Computed values

Ag₂Zn₅ (C2/m, #12); r²SCAN; CIE L* 90; CIELAB a* 0.00; CIE b* 0.00; C* 1
Pd3Bi2S2 (C2/m); r²SCAN; occupation n_4d per Pd atom 9.1; occupied Pd 4d band center relative to the Fermi level -3.62 eV; occupation n_6s per Bi atom 1.9; occupied Bi 6s band center relative to the Fermi level -11.31 eV; occupation n_6p per Bi atom 2.8; occupied Bi 6p band center relative to the Fermi level -3.52 eV
Bi₂Sn₃S₆ (C2/m, #12); r²SCAN+rVV10; occupation n_6s per Bi atom 2.0; Bi 6s-band center vs. VBM (occupied states) -10.94 eV; occupation n_6p per Bi atom 2.2; occupation n_5s per Sn atom 1.9; Sn 5s-band center vs. VBM (occupied states) -5.93 eV; occupation n_5p per Sn atom 1.7
PaOAt₂ (R3m, #160); r²SCAN+rVV10; NV (300 K) 3.1e+19 cm⁻³; energy separation to the next valence band of the same spin 2.70 eV; energy spacing ΔE between the α- and β-spin valence-band tops 0.74 eV
Y₄Mg₃Cu (P4/mmm, #123); r²SCAN; occupation n_4d per Y atom 2.4; occupied Y 4d band center relative to the Fermi level -1.29 eV; occupation n_3d per Cu atom 9.7; occupied Cu 3d band center relative to the Fermi level -3.08 eV
Am2Zr2O7 (Fd-3m); r²SCAN; VBM offset between the two spin channels 2.30 eV; opposite-spin conduction band edge above the CBM 1.16 eV
CaSc₂Pd₉ (R-3m, #166); r²SCAN; imaginary dielectric function ε2 (interband only) at 3 eV 14; imaginary dielectric function ε2 (interband only) at 5 eV 5.8
ordered TiI₀.₅Cl₂.₅ (Amm2, #38); r²SCAN+U+rVV10; volume per atom 27.3 Å³/atom
CeRhC2 (P43); r²SCAN; R(450 nm) 45 %; R(550 nm) 46 %; R(633 nm) 47 %; R(650 nm) 48 %
NaDySe₂ (R-3m, #166); r²SCAN+rVV10; 11 component of the elastic stiffness tensor in Voigt notation 101 GPa; 12 component of the elastic stiffness tensor in Voigt notation 25.4 GPa; 13 component of the elastic stiffness tensor in Voigt notation 24.0 GPa; 33 component of the elastic stiffness tensor in Voigt notation 64.2 GPa; 44 component of the elastic stiffness tensor in Voigt notation 27.3 GPa; 14 component of the elastic stiffness tensor in Voigt notation 6.7 GPa
YZr₅N₆ (C2/m, #12); r²SCAN; rigidity modulus 155 GPa; tensile modulus 385 GPa; lateral contraction ratio ν 0.24; density 7.02 g/cm³; bulk modulus under hydrostatic loading 246 GPa; universal elastic anisotropy (AU) 0.23
Ra₂YbNbO₆ (Fm-3m, #225); r²SCAN; volume per atom 15.3 Å³/atom
LaNbO₄ (I4₁/a, #88); HSE; theoretical energy band gap 5.78 eV; vs measured: LaNbO4 (C2/c): optical gap = 4.35 eV (from a fit that allows for excitons, at an unstated temperature, by diffuse reflectance, on a powder)
Sr2EuTl3 (P4/mmm); r²SCAN; average QTAIM charge of Sr 1.30 e; average QTAIM charge of Eu 1.19 e; average QTAIM charge of Tl -1.26 e
AgAu₂Sn₂ (Immm, #71); r²SCAN; hyperbolic window width 0.00 eV; interband ε2 averaged over 800–2500 nm 47
CeV₃(BO₃)₄ (R32, #155); r²SCAN+U; volume per atom 10.3 Å³/atom
Cu(OH)F (P2₁/c, #14); r²SCAN+rVV10; 11 component of the elastic stiffness tensor in Voigt notation 124 GPa; 12 component of the elastic stiffness tensor in Voigt notation 56.7 GPa; 13 component of the elastic stiffness tensor in Voigt notation 75.5 GPa; 22 component of the elastic stiffness tensor in Voigt notation 111 GPa; 23 component of the elastic stiffness tensor in Voigt notation 63.3 GPa; 33 component of the elastic stiffness tensor in Voigt notation 126 GPa
TaNb₁₄Pt (Cmmm, #65); r²SCAN; ρλ along the worst axis 10.1 ×10⁻¹⁶ Ω m²
Hf₂BSe (R-3m, #166); r²SCAN; dip position in the reflection spectrum 480 nm; reflectance at the local minimum of the reflection spectrum 34 %
NaBaNdGe₃O₉ (P2₁2₁2₁, #19); r²SCAN shifted to the HSE06 gap; refractive index na at 589 nm 1.78; refractive index at 589 nm for light polarized along b 1.76; n (E ∥ c, λ = 589 nm) 1.76
Mg₅Sn₂ (Cmcm, #63); r²SCAN; enthalpy of formation -0.14 eV/atom
La6SbP2S3 (C2/m); r²SCAN+rVV10; bare intraband plasma frequency ħω_p 3.50 eV; lowest principal unscreened plasma frequency 3.15 eV; first (lowest) plasmon energy 1.47 eV; transparency bandwidth above the plasmon resonance 0.31 eV; absorptance averaged over the solar spectrum in the opaque limit 59 %; T_lum (film thickness 10 nm) 62 %
Bi₁₄MoO₂₄ (P1, #1); r²SCAN; energy above the convex hull 0.0 meV atom⁻¹; E_coh 4.11 eV/atom; density 8.50 g/cm³; formation energy with SOC -1.234 eV/atom
Sr₈Cu₄Mn₆O₁₅S₄ (C2/m, #12); r²SCAN; occupation n_3p per S atom 5.2; occupied S 3p band center relative to the Fermi level -4.21 eV
Au₃InSn₂ (I4/mmm, #139); r²SCAN; unscreened plasma frequency 8.97 eV; root mean square (RMS) electron velocity on the Fermi surface 12.9 ×10⁵ m/s; ρ·λ 8.25 ×10⁻¹⁶ Ω m²; minimum plasma energy ħω_p 8.91 eV; highest plasma frequency ωp in any direction 9.10 eV; resistivity scaling figure of merit ρλ for the best axis 8.22 ×10⁻¹⁶ Ω m²
KEu₂MoO₆ (C2/m, #12); HSE; theoretical lowest direct bandgap 0.09 eV
ZrRuPdIn (F-43m, #216); r²SCAN; unscreened plasma frequency 4.51 eV; root mean square (RMS) electron velocity on the Fermi surface 4.24 ×10⁵ m/s; ρ·λ 10.9 ×10⁻¹⁶ Ω m²
Ti4IrZn (C2/m); r²SCAN; imaginary dielectric function ε2 (interband only) at 0.5 eV 44; imaginary dielectric function ε2 (interband only) at 0.75 eV 42; imaginary dielectric function ε2 (interband only) at 1 eV 42; imaginary dielectric function ε2 (interband only) at 1.25 eV 37; imaginary dielectric function ε2 (interband only) at 1.5 eV 34; imaginary dielectric function ε2 (interband only) at 2 eV 30
C₄H₆N₆O₃ (C2/c, #15); r²SCAN+rVV10; energy above the convex hull 453 meV atom⁻¹; E_coh 4.42 eV/atom; density 1.77 g/cm³
PdPtAuIn (Pmmm, #47); r²SCAN; NN Pd–Au separation 2.84 Å; NN Pt–In separation 2.84 Å
NbPd3In2 (P4/mmm); r²SCAN (remark: metallic, and in good metals electrons carry most of the heat); Pugh's ductility index (B/G) 3.18; longitudinal acoustic velocity 4.58 km s⁻¹; shear wave velocity 2.15 km s⁻¹; average sound velocity 2.42 km s⁻¹; Debye temp. 281 K; minimum lattice thermal conductivity κ_min 0.75 W/(m K)
Sr2Ge2Bi (Cmmm); r²SCAN+rVV10; Fermi-level density of states 0.39 per eV per atom